- Al$_{2}$GaP$_{2}$Sb in I$\bar{4}$m2: rSCAN cell volume per atom 23.1 Å³ per atom
- Mg$_{2}$CdSeTe$_{2}$ in C222: vdW-DF formation energy -0.82 eV per atom
- AlGa$_{2}$BAs$_{4}$ in R3m: GFN1-xTB (tight binding) cell volume per atom 20.7 Å³ per atom
- SnMgNa$_{2}$Te$_{4}$ in P2/m: PET-OMAD-S (machine-learned potential) (remark: without LO-TO splitting) top zone-centre optical mode 215 cm⁻¹
- fcc gold, -1.5% [001] uniaxial strain: OFR2 (remark: doubtful: the k-mesh, or the interpolation on it, may be too coarse) cell volume per atom 17.2 Å³ per atom [lab value: unstrained Au (Fm-3m): volume 16.88 Å³/atom (293 K, diffraction)]
- Cu$_{4}$Cd$_{2}$S$_{3}$Se$_{3}$ in P3m1: r²SCAN density 5.360 g/cm^3, average nearest-neighbor distance 2.336 angstrom, cell length a 3.823 angstrom, c-axis lattice parameter 19.88 angstrom, mean Cu-site bond distance (CN = 4) 2.323 angstrom
- C15 TaV2 in Fd-3m, +1.6% biaxial strain in the (111) plane: SCAN+rVV10 cell volume per atom 14.8 Å³ per atom [lab value: unstrained TaV2 (Fd-3m): volume 15.29 Å³/atom (diffraction)]
- Ti5Ga in Cmmm, +2% uniaxial strain along [001]: r²SCAN cell length a 4.007 angstrom, b 12.19 angstrom, c-axis lattice parameter 4.086 angstrom, density 5.142 g/cm^3, average nearest-neighbor distance 2.842 angstrom, shortest Ti–neighbor distance in the first coordination shell 2.833 angstrom
- In$_{2}$AgNi$_{2}$Pd in Cmmm: HSE06 wavenumber of the lowest-lying optical phonon at the Brillouin zone centre (negative if imaginary) 26.64 cm⁻¹
- Lu2InSn3O6 in C2/m: r²SCAN cell volume per atom 16.3 Å³ per atom
- ordered MgS$_{0.5}$Se$_{0.5}$ in P$\bar{4}$m2, biaxial ε$_{∥}$ = +0.5%, (100) plane: PET-MAD-S 1.6 (machine-learned potential) cell volume per atom 24.6 Å³ per atom
- Hf2SnN in R-3m: r²SCAN wavenumber of the lowest-lying optical phonon at the Brillouin zone centre (negative if imaginary) 77.58 cm⁻¹
- CaSb in P6$_{3}$/mmc: HSE06 (remark: doubtful: it includes the strain energy of another functional's geometry) formation energy -0.99 eV per atom
- Mo$_{3}$TiS$_{6}$Te$_{2}$ in P3m1, biaxial ε$_{∥}$ = +3%, (0001) plane: LDA mean density of states in a window of roughly ±0.4 eV centred on E$_{F}$ 0.269 states/eV per atom, strain energy 24.79 meV per atom, avg. in-plane stress (+ = tension) 6.660 GPa
- Co$_{2}$YGe$_{2}$ in I4/mmm, biaxial ε$_{∥}$ = +3%, (001) plane: PBEsol mean density of states in a window of roughly ±0.2 eV centred on E$_{F}$ 0.916 states/eV per atom, strain energy 16.94 meV per atom, avg. in-plane stress (+ = tension) 5.685 GPa
- Ba$_{3}$GeSn$_{2}$O$_{9}$ in P$\bar{3}$m1, lattice parameters set to Ba$_{3}$PbSn$_{2}$O$_{9}$ values: optB86b-vdW mean density of states in a window of roughly ±0.4 eV centred on E$_{F}$ 0.321 states/eV per atom
- Sr2GeSiN4 in I-4: PBEsol formation energy -0.99 eV per atom
- AgCu$_{2}$Au$_{3}$ in C2/m: EAM (force field) cell volume per atom 15.3 Å³ per atom
- CaSrBa$_{2}$S$_{4}$ in Cmmm: PBEsol ε$_{s}$ 18.8
- Ti$_{2}$WNbC$_{4}$ in R3m: r²SCAN cell volume per atom 10.5 Å³ per atom
- PbSnBe$_{2}$Sb$_{4}$ in I$\bar{4}$: vdW-DF3-opt1 formation energy 0.07 eV per atom
- SrRbCO$_{3}$F in P$\bar{6}$m2: r2SCAN+D3(BJ) computed min. direct gap 4.810 eV
- NiSrF$_{6}$ in R$\bar{3}$, lattice parameters set to CaNiF$_{6}$ values: HSE06 computed bandgap 4.37 eV
- SeTe$_{2}$ in P1, biaxial ε$_{∥}$ = -0.5%, (001) plane: HSE06+D3 cell volume per atom 32.2 Å³ per atom
- HgBe3S2Se2 in Pmm2, +1.6% biaxial strain in the (001) plane: SCAN+rVV10 cell volume per atom 18.4 Å³ per atom
- ZrBa$_{6}$Te$_{3}$Se$_{5}$ in Fmm2: r²SCAN wavenumber of the lowest-lying optical phonon at the Brillouin zone centre (negative if imaginary) 39.24 cm⁻¹, average high-frequency dielectric constant 5.183, long-wavelength index of refraction (isotropic average) 2.276
- PtIr$_{2}$Ti$_{3}$ in P4/mmm: mBEEF cell volume per atom 14.7 Å³ per atom
- GaCo$_{2}$Ru in Fm$\bar{3}$m: SOGGA C$_{12}$ 207.9 GPa, C$_{44}$ 134.9 GPa, largest local magnetic moment (spin contribution) 1.463 μB, Poisson's ratio (Voigt–Reuss–Hill average) 0.353
- BaSrCu2 in P4/mmm: LDA cell volume per atom 24.7 Å³ per atom
- NaAgZnSiTe4 in I-4: HISS (remark: without LO-TO splitting) top zone-centre optical mode 373 cm⁻¹
- VCsBr$_{6}$ in C2/m, lattice parameters set to CsVCl$_{6}$ values: optB88-vdW mean density of states in a window of roughly ±0.2 eV centred on E$_{F}$ 0.293 states/eV per atom
- AuNiSr$_{2}$P$_{2}$ in P$\bar{6}$m2: r²SCAN cell volume per atom 21.7 Å³ per atom